First-principles data

Crystal, Space group, Case, experiment, Functional, Result
NiO2, P63mc, +1.5% biaxial strain in the (0001) plane, -, HSE06+D3, length of lattice vector a 2.802 Å; calculated density 4.908 g/cm3; average distance from each atom to its closest neighbor 1.858 Å; shortest Ni–neighbor distance in the first coordination shell 1.858 Å; distance from Ni to its farthest first-shell neighbor 1.858 Å; strain perpendicular to the (0001) plane -1.197 %
tetragonal ordered Hf₁.₅Ti₀.₅CN, P4mm, -, -, DFT-r2SCAN, length of lattice vector a 3.206 Å; lattice parameter c 9.027 Å; calculated density 11.37 g/cm3; average distance from each atom to its closest neighbor 2.192 Å
cubic Pb1 S1 Sr3, Pm3̄m, -, -, DFT-r2SCAN, length of lattice vector a 5.670 Å; calculated density 4.575 g/cm3; average distance from each atom to its closest neighbor 3.070 Å; avg. distance from S to its 6 NNs 2.835 Å
rhombohedral ordered PbSnSe₀.₅Te₁.₅, R3m, -1% biaxial strain in the (0001) plane, -, DFT-HSE06, length of lattice vector a 4.438 Å; lattice parameter c 44.87 Å; calculated density 7.249 g/cm3; average distance from each atom to its closest neighbor 3.081 Å; shortest Se–neighbor distance in the first coordination shell 2.952 Å; distance from Se to its farthest first-shell neighbor 3.219 Å
orthorhombic Ga1 Nb1, Cmcm, -, -, DFT-PBEsol, length of lattice vector a 3.508 Å; unit-cell edge length b 9.877 Å; lattice parameter c 3.733 Å; calculated density 8.351 g/cm3; average distance from each atom to its closest neighbor 2.527 Å
RhAl, R-3m, -, RhAl (Pm-3m): density = 8.1 g/cm³ (X-ray), DFT-r2SCAN, length of lattice vector a 4.209 Å; lattice parameter c 5.160 Å; calculated density 8.172 g/cm3; average distance from each atom to its closest neighbor 2.578 Å; avg. distance from Rh to its 8 NNs 2.578 Å
ZnTa2O6, Imm2, -, -, DFT-r2SCAN, length of lattice vector a 5.625 Å; unit-cell edge length b 7.483 Å; lattice parameter c 5.152 Å; calculated density 8.014 g/cm3; average distance from each atom to its closest neighbor 1.937 Å
Ti2Cr2C3, C2/m, -, -, DFT-r2SCAN, length of lattice vector a 10.12 Å; unit-cell edge length b 2.971 Å; lattice parameter c 5.083 Å; calculated density 5.384 g/cm3; average distance from each atom to its closest neighbor 1.986 Å; lattice parameter β (conventional cell) 107.9 °
tetragonal ordered Ag₂S₀.₅Se₀.₅, P4mm, -, "Ag2S0.5Se0.5 (aguilarite, P21/c): density = 7.586 g/cm³ (298 K)", DFT-HSE06, length of lattice vector a 5.966 Å; lattice parameter c 4.343 Å; calculated density 5.827 g/cm3; average distance from each atom to its closest neighbor 2.450 Å
monoclinic Cl1 H1 Pb1 Se1, C2/m, -1.5% biaxial strain in the (001) plane, -, r2SCAN+rVV10, length of lattice vector a 10.89 Å; unit-cell edge length b 4.219 Å; lattice parameter c 9.441 Å; calculated density 5.458 g/cm3; average distance from each atom to its closest neighbor 2.110 Å; shortest Pb–neighbor distance in the first coordination shell 2.752 Å
tetragonal Ag5 Hf1, P4/mmm, -, -, DFT-r2SCAN, length of lattice vector a 2.961 Å; lattice parameter c 12.30 Å; calculated density 11.06 g/cm3; average distance from each atom to its closest neighbor 2.905 Å; shortest Ag–neighbor distance in the first coordination shell 2.889 Å; distance from Ag to its farthest first-shell neighbor 2.999 Å
rhombohedral ordered Sr₀.₅Ca₀.₅S, R3̄m, +2% biaxial strain in the (10-10) plane, -, DFT-r2SCAN, length of lattice vector a 4.135 Å; lattice parameter c 20.78 Å; calculated density 3.056 g/cm3; average distance from each atom to its closest neighbor 2.914 Å; shortest S–neighbor distance in the first coordination shell 2.886 Å; distance from S to its farthest first-shell neighbor 3.027 Å
NaYO2, P63/mmc, -2% uniaxial strain along [11-20], -, DFT-r2SCAN, length of lattice vector a 3.389 Å; lattice parameter c 11.29 Å; calculated density 4.314 g/cm3; average distance from each atom to its closest neighbor 2.332 Å; shortest O–neighbor distance in the first coordination shell 2.270 Å; distance from O to its farthest first-shell neighbor 2.591 Å
tetragonal ordered Hf₀.₅Zr₀.₅O₂, I4̄m2, at 10 GPa, -, DFT-r2SCAN, length of lattice vector a 3.953 Å; lattice parameter c 10.32 Å; calculated density 6.873 g/cm3; average distance from each atom to its closest neighbor 2.032 Å; shortest Hf–neighbor distance in the first coordination shell 2.027 Å; distance from Hf to its farthest first-shell neighbor 2.087 Å
tetragonal Ag1 Cu1 Ge1 Hg1 Se4, I4̄, -, -, DFT-r2SCAN, length of lattice vector a 5.920 Å; lattice parameter c 11.33 Å; calculated density 6.362 g/cm3; average distance from each atom to its closest neighbor 2.466 Å
cubic Au1 Hf1 In1, F4̄3m, -, -, DFT-r2SCAN, length of lattice vector a 6.422 Å; calculated density 12.29 g/cm3; average distance from each atom to its closest neighbor 2.781 Å; closest interatomic contact involving gold 2.781 Å
trigonal ordered Ta₀.₅Nb₀.₅SiC₂, P3m1, -, -, DFT-r2SCAN, length of lattice vector a 3.203 Å; lattice parameter c 11.07 Å; calculated density 6.384 g/cm3; average distance from each atom to its closest neighbor 1.958 Å; shortest Si–neighbor distance in the first coordination shell 1.923 Å; distance from Si to its farthest first-shell neighbor 1.939 Å
kesterite-type copper zinc tin sulphide, -, -1.5% uniaxial strain along [001], "unstrained Cu2ZnSnS4 (kesterite, I-4): a = 5.434, c = 10.856 Å (single crystal, single-crystal XRD), density = 4.6 g/cm³ (X-ray density from cell and atomic weights, approximate)", DFT-r2SCAN, length of lattice vector a 5.445 Å; lattice parameter c 10.66 Å; calculated density 4.617 g/cm3; average distance from each atom to its closest neighbor 2.320 Å; shortest Cu–neighbor distance in the first coordination shell 2.297 Å; distance from Cu to its farthest first-shell neighbor 2.300 Å
hexagonal K1 O2 Sc1, P6₃/mmc, -, "K1 O2 Sc1 (α-NaFeO2 type, R-3m): density = 3.46 g/cm³ (powder)", DFT-r2SCAN, length of lattice vector a 3.211 Å; lattice parameter c 12.21 Å; calculated density 3.536 g/cm3; average distance from each atom to its closest neighbor 2.287 Å
tetragonal Ba1 Li2 O4 Ti1, I4̄2m, +1.5% uniaxial strain along [001], -, DFT-r2SCAN, length of lattice vector a 5.420 Å; lattice parameter c 7.293 Å; calculated density 4.078 g/cm3; average distance from each atom to its closest neighbor 1.994 Å; shortest O–neighbor distance in the first coordination shell 1.827 Å; distance from O to its farthest first-shell neighbor 1.827 Å
NiC2N2SeS, Cm, -1.5% uniaxial strain along [010], -, r2SCAN+rVV10, length of lattice vector a 10.53 Å; unit-cell edge length b 3.634 Å; lattice parameter c 6.133 Å; calculated density 3.220 g/cm3; average distance from each atom to its closest neighbor 1.433 Å; shortest N–neighbor distance in the first coordination shell 1.162 Å
hexagonal Ga1 In1 O7 Zn4, P6₃/mmc, +2% uniaxial strain along [1-100], "unstrained Ga1 In1 O7 Zn4 (P63/mmc): a = 3.285, c = 32.906 Å (single crystal, single-crystal XRD)", DFT-r2SCAN, length of lattice vector a 3.321 Å; lattice parameter c 32.67 Å; calculated density 6.026 g/cm3; average distance from each atom to its closest neighbor 1.969 Å; shortest Zn–neighbor distance in the first coordination shell 1.957 Å; distance from Zn to its farthest first-shell neighbor 1.999 Å
Rb2CdSnCl6, R-3, -, -, DFT-HSE06, length of lattice vector a 7.660 Å; lattice parameter c 18.26 Å; calculated density 3.300 g/cm3; average distance from each atom to its closest neighbor 2.799 Å; avg. distance from Rb to its 9 NNs 3.641 Å
Ga2AlNP2, I-4m2, -, -, DFT-r2SCAN, length of lattice vector a 3.648 Å; lattice parameter c 15.36 Å; calculated density 3.938 g/cm3; average distance from each atom to its closest neighbor 2.195 Å; shortest P–neighbor distance in the first coordination shell 2.313 Å; distance from P to its farthest first-shell neighbor 2.317 Å